Calculated properties

| Formula | Symmetry | System | Functional | Remark | Top optical phonon [cm⁻¹] | experiment |
|---|---|---|---|---|---|---|
| BN (boron nitride) | P$\bar{6}$m2 | +4.5% biaxial strain parallel to (0001) | r²SCAN+rVV10 | without LO-TO splitting | 1133 | unstrained BN (hexagonal, AA' stacking, P63/mmc): highest zone-centre phonon 1367 cm⁻¹ (infrared spectroscopy) |
| NbO (niobium(II) oxide) | Pm$\bar{3}$m | -2% biaxial strain parallel to (001) | PBE | without LO-TO splitting | 565 | - |
| Sr$_2$OSe | R$\bar{3}$m | cell parameters taken from Sr$_2$OTe | PBE | without LO-TO splitting | 231 | - |
| SnPbSr$_2$F$_8$ | P4mm | - | SevenNet-l3i5+D3(BJ) (machine-learned potential) | without LO-TO splitting | 450 | - |
| MoWS$_2$Se$_2$ | P3m1 | +4.5% (0001) biaxial strain, out-of-plane dimension fixed | GFN1-xTB (tight binding) | without LO-TO splitting | 391 | - |
| NaLiSn4O6 | P-3m1 | - | MACE-MPA-0 (machine-learned potential) | without LO-TO splitting | 531 | - |
| SnAgNaBaSe$_4$ | C2 | at a pressure of 2 GPa | r²SCAN+D3(BJ) | without LO-TO splitting | 250 | - |
| wurtzite CdSe | P63mc | +0.75% shear strain between [11-20] and [1-100] | PET-OMat-S (machine-learned potential) | without LO-TO splitting | 174 | - |
| SnSi$_5$Ge$_6$ | Cm | - | PET-OMAD-S (machine-learned potential) | without LO-TO splitting | 396 | - |
| antifluorite dipotassium selenide | - | +3% (001) biaxial strain, out-of-plane dimension fixed | PBEsol | without LO-TO splitting | 115 | - |
| Ga4AlP5 | I-4m2 | - | PET-MAD-S 1.6 (machine-learned potential) | without LO-TO splitting | 458 | - |
| PbIn$_2$ | Fm$\bar{3}$m | - | PBEsol | without LO-TO splitting | 90 | - |